TaTiHf2Pb2BaKS12 [P1]
functional: HSE06
calculated least direct gap: 1.40 eV

MgEuSr2Si2O8 [P2/c]
functional: HSE06
calculated least direct gap: 3.04 eV

LaHSe [P-6m2]
functional: r2SCANh
calculated least direct gap: 3.34 eV
density: 6.08 g/cm³
energy above competing phases: 18 meV/atom

Au2BaO4 [I41/a]
functional: B3LYP
calculated least direct gap: 3.35 eV
density: 8.86 g/cm³

Zr2SrBaSeS5 [Pmc21]
functional: r2SCANh
calculated least direct gap: 1.88 eV
density: 4.30 g/cm³

AgBS2 [Ima2]
functional: HSE06
calculated least direct gap: 2.08 eV
calculated band gap with spin-orbit coupling: 2.04 eV

AgCd2AlS4 [I-42m]
functional: HSE06
calculated least direct gap: 2.50 eV

orthorhombic SiP2 [Pnma]
functional: r2SCAN+rVV10
calculated least direct gap: 1.53 eV
observed: smallest direct gap = 2.26 eV (orthorhombic layered, polarisation-resolved reflectance contrast)

GaIn2SiS3 [P-3m1]
functional: HSE06+D3
calculated least direct gap: 1.59 eV
calculated band gap with spin-orbit coupling: 1.59 eV
density: 4.33 g/cm³
energy above competing phases: 37 meV/atom

Ga4Sb3As [P-43m]
functional: HSE06
calculated least direct gap: 0.71 eV
calculated band gap with spin-orbit coupling: 0.25 eV
observed: GaAs0.25Sb0.75 (alloy, F-43m): band gap = 0.68 eV (polycrystal, 300 K, optical)

Al3ZnMnSb3Te2 [R3m]
functional: HSE06
calculated least direct gap: 1.62 eV

BiAgOS [P4/nmm]
functional: r2SCAN+rVV10
calculated least direct gap: 1.21 eV

PtZnO2 [P-4m2]
functional: HSE06
calculated least direct gap: 1.77 eV
density: 9.83 g/cm³
energy above competing phases: 44 meV/atom

In4SeS3 [R3m]
functional: HSE06
calculated least direct gap: 1.53 eV

ZrI2 [P63/mmc]
functional: HSE06+D3
calculated least direct gap: 1.65 eV
density: 6.68 g/cm³
energy above competing phases: 8 meV/atom
observed: ZrI2 (α (β-MoTe2 type), P21/m): band gap = 0.1 eV (approximate, electrical)

BeSiP2 [Pna21]
functional: HSE06
calculated least direct gap: 2.08 eV

monoclinic NbAlO4
functional: HSE06
calculated least direct gap: 5.47 eV
density: 4.36 g/cm³
energy above competing phases: -32 meV/atom

Be2Si8C9 [P-4m2]
functional: HSE06
calculated least direct gap: 1.17 eV

Ni3K8H12Br2 [Pm-3m]
functional: HSE06
calculated least direct gap: 3.64 eV

RhAc2PrO7 [Cmcm]
functional: HSE06
remark: 4f levels left out
calculated least direct gap: 1.24 eV
calculated band gap with spin-orbit coupling: 1.11 eV

IrP2 [P21/c]
functional: HSE06
calculated least direct gap: 2.12 eV

chalcopyrite BeSiN2 [I-42d]
functional: r²SCAN
calculated least direct gap: 4.20 eV

Zn2O(TeO3) [P213]
functional: HSE06
calculated least direct gap: 4.54 eV
density: 5.55 g/cm³
energy above competing phases: 59 meV/atom

AlInZnGeSb4 [I-4]
functional: HSE06
calculated least direct gap: 0.68 eV
density: 5.25 g/cm³
energy above competing phases: 24 meV/atom

InTbBa2Se5 [Cmc21]
functional: HSE06
remark: 4f levels left out
calculated least direct gap: 2.03 eV

ScAgBa2O4 [P4/mmm]
functional: HSE06
calculated least direct gap: 3.31 eV
calculated band gap with spin-orbit coupling: 3.10 eV

Cu2Na2SeS [Pmmn]
functional: HSE06
calculated least direct gap: 1.40 eV
calculated band gap with spin-orbit coupling: 1.39 eV

UBiBaKO7 [Ama2]
functional: HSE06
calculated least direct gap: 2.96 eV
density: 7.00 g/cm³
energy above competing phases: 54 meV/atom

SrAl2O7B2 [R32]
functional: PBE0
calculated least direct gap: 7.18 eV
density: 2.73 g/cm³
energy above competing phases: 5 meV/atom

SnSbSeSF [C2/m]
functional: HSE06+D3
calculated least direct gap: 1.50 eV
density: 5.51 g/cm³

Li4Ti3S8 [R-3m]
functional: HSE06
calculated least direct gap: 0.83 eV

SnCs4O4 [C2/c]
functional: r²SCAN
calculated least direct gap: 3.07 eV